Computed values

| Crystal | Space group | experiment | Theory | Mean atomic volume [Å3/atom] |
|---|---|---|---|---|
| Cs2CuAlCl6 | No. 15 | - | HSE06 hybrid DFT | 36.1 |
| La2Ir | No. 164 | - | r2SCAN meta-GGA | 35.5 |
| Sr3Te2S | No. 164 | - | r²SCAN+rVV10 | 33.5 |
| BeGeAs2 | No. 33 | - | r2SCAN meta-GGA | 19.8 |
| HgF2·H2O | Pcca | - | r²SCAN+rVV10 | 10.2 |
| TiS2 | P-3m1 | volume 18.96 Å³/atom (diffraction) | r2SCAN meta-GGA | 20.2 |
| Ag15CuCd8Ge8Se32 | P-4 | - | HSEsol | 25.4 |
| SrSnF4 | No. 54 | - | r²SCAN+rVV10 | 15.6 |